- Mn8P2Sb5As (Cm): HISS mean density of states in a window of roughly ±0.4 eV centred on E_F 0.352 states/eV per atom, spin polarization near the Fermi level -7.11 %, largest local spin magnetic moment μ_spin 3.823 Bohr magnetons
- ordered W0.5Mo0.5Se2 (Amm2): rev-vdW-DF2 V/N 20.6 Å³/atom
- Cs3VO2S2 (Imm2): PET-MAD-S 1.6 (machine-learned potential) (remark: without LO-TO splitting) maximum zone-center phonon frequency (no LO-TO splitting) 885 1/cm
- rhombohedral LaNiO3, uniaxially strained by +2.4% along [1-100]: DFT-r2SCAN unit-cell edge length a 5.506 Å, c-axis lattice parameter 13.05 Å, volumetric mass density 7.283 g/cm³, nearest-neighbor distance averaged over all atoms 2.036 Å, d_min(Ni–first shell) 1.916 Å, maximum distance from Ni to its first-shell neighbors 1.954 Å; vs expt.: unstrained LaNiO3 (R-3c): a = 5.454, c = 13.106 Å (diffraction); unstrained LaNiO3 (perovskite, R-3c): density 7.212 g/cm³ (from unit-cell volume)
- Al3Co2Cu2 (I4/mmm), under 3 GPa pressure: DFT-r2SCAN (remark: doubtful: two programs disagree under PBEsol) mean density of states in a window of roughly ±0.2 eV centred on E_F 0.444 states/eV per atom
- NbRh3 (P6_3/mmc): rSCAN (remark: doubtful: it includes the strain energy of another functional's geometry) formation enthalpy -0.53 eV atom⁻¹
- Pb3Zn2S2Te3 (Imm2): DFT-PBEsol V/N 33.0 Å³/atom
- ScRh2Ga (Cmcm): DFT-PBEsol (remark: without LO-TO splitting) maximum zone-center phonon frequency (no LO-TO splitting) 278 1/cm